Computed values

Task: estimate the r²SCAN result for Cu₂NbO₄F [No. 5].
Answer: site magnetic moment (max.) 0.60 μB, volume magnetization μ_0M 0.00 T and ferromagnetic stabilization energy relative to the lowest competing magnetic order -44 meV per magnetic atom

Task: estimate the r²SCAN result for K2Li2Ti3Te6 [R-3m] (remark: the magnetic order is undecided).
Answer: site magnetic moment (max.) 1.30 μB, volume magnetization μ_0M 0.13 T, unsigned degree of spin polarisation at E_F 100 % and ferromagnetic stabilization energy relative to the lowest competing magnetic order 0.0 meV per magnetic atom

Task: estimate the PBEsol result for Li₅NiN₂ [No. 164].
Answer: site magnetic moment (max.) 0.65 μB, volume magnetization μ_0M 0.14 T, unsigned degree of spin polarisation at E_F 98 % and ferromagnetic stabilization energy relative to the lowest competing magnetic order 4 meV per magnetic atom

Q: What does r2SCAN+rVV10 give for HgReCl₆ [No. 151]?
A: The site magnetic moment (max.) is 1.75 μB, the volume magnetization μ_0M is 0.00 T and the ferromagnetic stabilization energy relative to the lowest competing magnetic order is -40 meV per magnetic atom.

Task: estimate the r2SCAN+rVV10 result for Ag₅TiS₄ [No. 2] (remark: the magnetic order is undecided).
Answer: site magnetic moment (max.) 0.12 μB, volume magnetization μ_0M 0.01 T, unsigned degree of spin polarisation at E_F 6 % and ferromagnetic stabilization energy relative to the lowest competing magnetic order 0.0 meV per magnetic atom

Task: estimate the r²SCAN result for TcO3 [P6/mmm] (remark: the magnetic order is undecided).
Answer: site magnetic moment (max.) 0.18 μB, volume magnetization μ_0M 0.08 T, unsigned degree of spin polarisation at E_F 69 % and ferromagnetic stabilization energy relative to the lowest competing magnetic order -1 meV per magnetic atom

Q: What does r2SCAN+rVV10 give for Fe2PdS4 [C2/c]?
A: The site magnetic moment (max.) is 3.20 μB, the volume magnetization μ_0M is 0.00 T and the ferromagnetic stabilization energy relative to the lowest competing magnetic order is -463 meV per magnetic atom.

Q: What does r²SCAN give for BaRu₂O₅ [No. 160]?
A: The site magnetic moment (max.) is 1.26 μB, the volume magnetization μ_0M is 0.41 T, the unsigned degree of spin polarisation at E_F is 73 % and the ferromagnetic stabilization energy relative to the lowest competing magnetic order is 5 meV per magnetic atom.

Task: estimate the r²SCAN result for Cu3SiO5 [Pmn21].
Answer: site magnetic moment (max.) 0.65 μB and volume magnetization μ_0M 0.00 T

Q: What does r²SCAN give for FeCoAg₂ [No. 139] (remark: the magnetic order is undecided)?
A: The site magnetic moment (max.) is 3.24 μB, the volume magnetization μ_0M is 1.00 T and the unsigned degree of spin polarisation at E_F is 41 %.

Q: What does r2SCAN+U+rVV10 give for V(AsO4)F [C2/c]?
A: The site magnetic moment (max.) is 0.81 μB, the volume magnetization μ_0M is 0.00 T and the ferromagnetic stabilization energy relative to the lowest competing magnetic order is -5 meV per magnetic atom.

Q: What does r2SCAN+U give for Cr(BF₄)F₂ [No. 111]?
A: The site magnetic moment (max.) is 2.42 μB, the volume magnetization μ_0M is 0.00 T and the ferromagnetic stabilization energy relative to the lowest competing magnetic order is -43 meV per magnetic atom.

Task: estimate the r²SCAN result for FeCoGe2 [R3m] (remark: the magnetic order is undecided).
Answer: site magnetic moment (max.) 3.05 μB, volume magnetization μ_0M 0.00 T, unsigned degree of spin polarisation at E_F 0.00 % and ferromagnetic stabilization energy relative to the lowest competing magnetic order 0.0 meV per magnetic atom

Task: estimate the r²SCAN result for B2 CoAl.
Answer: site magnetic moment (max.) 0.59 μB, volume magnetization μ_0M 0.00 T, unsigned degree of spin polarisation at E_F 0.00 % and ferromagnetic stabilization energy relative to the lowest competing magnetic order -21.2 meV per magnetic atom

Q: What does r²SCAN give for MnPtSi [No. 189]?
A: The site magnetic moment (max.) is 3.77 μB, the volume magnetization μ_0M is 0.00 T, the unsigned degree of spin polarisation at E_F is 0.00 % and the ferromagnetic stabilization energy relative to the lowest competing magnetic order is -13.2 meV per magnetic atom.
In the lab, MnPtSi (orthorhombic TiNiSi-type, Pnma) shows a saturation moment per atom of 1 μB (in a saturating field, 2 K, pulsed-field magnetisation up to 600 kOe).

Task: estimate the HSE06 result for NaTcPO₅ [No. 150].
Answer: site magnetic moment (max.) 1.40 μB, volume magnetization μ_0M 0.00 T and ferromagnetic stabilization energy relative to the lowest competing magnetic order -327 meV per magnetic atom

Q: What does r2SCAN+U give for Zn₄Fe₁₁O₂₀ [No. 88]?
A: The site magnetic moment (max.) is 4.02 μB, the volume magnetization μ_0M is 0.00 T and the ferromagnetic stabilization energy relative to the lowest competing magnetic order is -32 meV per magnetic atom.

Task: estimate the r2SCAN+U result for CoCrZrO₅ [No. 9].
Answer: site magnetic moment (max.) 2.54 μB and volume magnetization μ_0M 0.66 T

Task: estimate the r2SCAN+rVV10 result for Mn₂GeSe₅ [No. 6] (remark: the magnetic order is undecided).
Answer: site magnetic moment (max.) 3.46 μB, volume magnetization μ_0M 0.42 T, unsigned degree of spin polarisation at E_F 64 % and ferromagnetic stabilization energy relative to the lowest competing magnetic order 1 meV per magnetic atom

Q: What does r²SCAN give for FeAl₁₂ [No. 204]?
A: The site magnetic moment (max.) is 1.53 μB, the volume magnetization μ_0M is 0.00 T, the unsigned degree of spin polarisation at E_F is 0.00 % and the ferromagnetic stabilization energy relative to the lowest competing magnetic order is -46 meV per magnetic atom.

Q: What does r2SCAN+rVV10 give for Cr2RuS5 [Cc] (remark: the magnetic order is undecided)?
A: The site magnetic moment (max.) is 3.09 μB, the volume magnetization μ_0M is 0.54 T, the unsigned degree of spin polarisation at E_F is 100 % and the ferromagnetic stabilization energy relative to the lowest competing magnetic order is 1 meV per magnetic atom.

Q: What does r2SCAN+U give for CoRuO₃ [No. 31] (remark: the magnetic order is undecided)?
A: The site magnetic moment (max.) is 2.45 μB, the volume magnetization μ_0M is 0.00 T and the unsigned degree of spin polarisation at E_F is 0.00 %.

Task: estimate the r²SCAN result for Ni3Cu3Te [P3] (remark: the magnetic order is undecided).
Answer: site magnetic moment (max.) 0.58 μB, volume magnetization μ_0M 0.00 T, unsigned degree of spin polarisation at E_F 0.00 % and ferromagnetic stabilization energy relative to the lowest competing magnetic order -3 meV per magnetic atom

Task: estimate the r²SCAN result for TiMnRu₂ [No. 225].
Answer: site magnetic moment (max.) 3.56 μB, volume magnetization μ_0M 0.00 T, unsigned degree of spin polarisation at E_F 0.00 % and ferromagnetic stabilization energy relative to the lowest competing magnetic order -43 meV per magnetic atom